DFT results

DFT-HSE06 run on Fe₂Se₃O₉ (P6₃/m) finished: atomic volume = 14.8 Å³/atom; vs measured: volume 14.04 Å³/atom (293 K, diffraction)
DFT-r2SCAN run on TaYGe (P4/nmm) finished: atomic volume = 21.1 Å³/atom
DFT-PBEsol run on Rh₂NiSr₂ (Cmce) finished: atomic volume = 21.1 Å³/atom
r2SCANh run on ZnSnO2 (C2/m) finished: atomic volume = 15.2 Å³/atom
DFT-r2SCAN run on Pt₃Nb₂ (I4/mmm) finished: atomic volume = 16.0 Å³/atom
DFT-r2SCAN run on Pd (Fm3̄m), non-spin-polarized finished: atomic volume = 14.9 Å³/atom; vs measured: Pd (Fm-3m): volume 14.71 Å³/atom (diffraction)
DFT-r2SCAN run on WScN₃ (R3c) finished: atomic volume = 11.6 Å³/atom
DFT-r2SCAN run on NiCoY (Imma) finished: atomic volume = 15.3 Å³/atom
DFT-r2SCAN run on BaSb2O6 (P-31m) finished: atomic volume = 15.8 Å³/atom; vs measured: volume 15.59 Å³/atom (294 K, diffraction)
r2SCAN+rVV10 run on InBaAs (Pnma) finished: atomic volume = 31.6 Å³/atom
DFT-r2SCAN run on TbCuGe (P63mc) finished: atomic volume = 19.1 Å³/atom
DFT-r2SCAN run on HgLi₂SiO₄ (I4̄2m) finished: atomic volume = 11.1 Å³/atom
DFT-r2SCAN run on V₂Sc₂C₃ (C2/m) finished: atomic volume = 12.3 Å³/atom
DFT-PBEsol run on CrNbGe (P6̄2m) finished: atomic volume = 14.3 Å³/atom
DFT-r2SCAN run on Al₄ThC₄ (I4/m) finished: atomic volume = 12.5 Å³/atom
DFT-r2SCAN run on Fe₆ZrGe₆ (P6/mmm) finished: atomic volume = 13.9 Å³/atom; vs measured: volume 13.59 Å³/atom (diffraction)
r2SCAN+U run on Fe₂Pb₃F₁₂ (P1̄) finished: atomic volume = 14.1 Å³/atom
DFT-r2SCAN run on Ta₃Bi₂S₆ (P6₃/mcm) finished: atomic volume = 22.7 Å³/atom
DFT-r2SCAN run on WLu₆O₁₂ (R3̄) finished: atomic volume = 12.8 Å³/atom
DFT-r2SCAN run on Fe8Al3 (R-3m) finished: atomic volume = 12.2 Å³/atom
r2SCAN+rVV10 run on HgNa₂Te₂ (Ibam) finished: atomic volume = 30.5 Å³/atom
HSE06+D3 run on Tl2B2Se7 (C2/c) finished: atomic volume = 25.5 Å³/atom; vs measured: volume 25.43 Å³/atom (diffraction)
r2SCAN+U run on MgNi₄O₉ (P2/c) finished: atomic volume = 12.7 Å³/atom
DFT-r2SCAN run on C15 Ru₂Th finished: atomic volume = 18.6 Å³/atom; vs measured: volume 18.67 Å³/atom (diffraction)